Fr2RbBiH2F4 (I4/mmm)
functional: N12
volume: 23.9 Å³ per atom

Mn2Co4Al3In3 (I4/mmm)
functional: HSE06
remark: doubtful
volume: 15.5 Å³ per atom

ScBiSe3 (P21/m)
functional: GGA-PBEsol
volume: 27.1 Å³ per atom

Ba2MgSe3 (Immm)
functional: PET-MAD-S 1.6 (machine-learned potential)
volume: 30.9 Å³ per atom

Zr2RuSi2 (Immm), -0.5% uniaxial deformation along [001]
functional: PET-OMat-S (machine-learned potential)
volume: 16.8 Å³ per atom

Ta10NiPt (C2/m)
functional: EAM (force field)
volume: 17.4 Å³ per atom

Si7Sn (I-42m)
functional: LDA
volume: 21.1 Å³ per atom

AlGaTe3 (Cc), (100) biaxial strain, ε = +2%
functional: r²SCAN
volume: 33.6 Å³ per atom

Cd5SSe3Te (R3m)
functional: SevenNet-l3i5 (machine-learned potential)
volume: 24.1 Å³ per atom

Nb2VRh (P4/mmm), (001) biaxial strain, ε = +1.5%
functional: HSE06
volume: 15.8 Å³ per atom

VMo2AlN4 (P3m1)
functional: PET-OMAD-S (machine-learned potential)
volume: 11.2 Å³ per atom

CaF2 (Fm-3m), started as fluorite
functional: PBEsol+D3
volume: 13.1 Å³ per atom
observed: volume 13.50 Å³/atom (100 K, diffraction)

Ga2InAsSb2 (Imm2), +1.5% uniaxial deformation along [001]
functional: r²SCAN
volume: 28.9 Å³ per atom

AgCuAsO4 (I-4)
functional: GGA-PBEsol
volume: 13.2 Å³ per atom

SrCa2Se3 (P-3m1)
functional: LDA
volume: 25.8 Å³ per atom

Cu3Au2Sn (C2/m), (010) biaxial strain, ε = -1%
functional: GGA-PBEsol
volume: 15.2 Å³ per atom

rock-salt tin selenide, -4.5% uniaxial deformation along [111]
functional: optPBE-vdW
volume: 28.0 Å³ per atom
observed: unstrained SnSe (Fm-3m): volume 27.27 Å³/atom (diffraction)

Li5Zn4 (P-3m1)
functional: MACE-MPA-0 (machine-learned potential)
volume: 15.0 Å³ per atom

Nb2Ru (P-3m1), at a pressure of 4 GPa
functional: LDA
volume: 15.7 Å³ per atom

ZnMoS4 (P2/c)
functional: GGA-PBEsol
volume: 20.0 Å³ per atom

ZrHf2B6 (P6/mmm)
functional: r²SCAN-L
volume: 10.0 Å³ per atom

InCuOS (R-3m)
functional: MACE-MPA-0 (machine-learned potential)
volume: 15.1 Å³ per atom

TaNbMo8 (Cmmm), (001) biaxial strain, ε = -1%
functional: r²SCAN
volume: 15.9 Å³ per atom

potassium tricyanomethanide (P-1)
functional: r²SCAN
volume: 17.9 Å³ per atom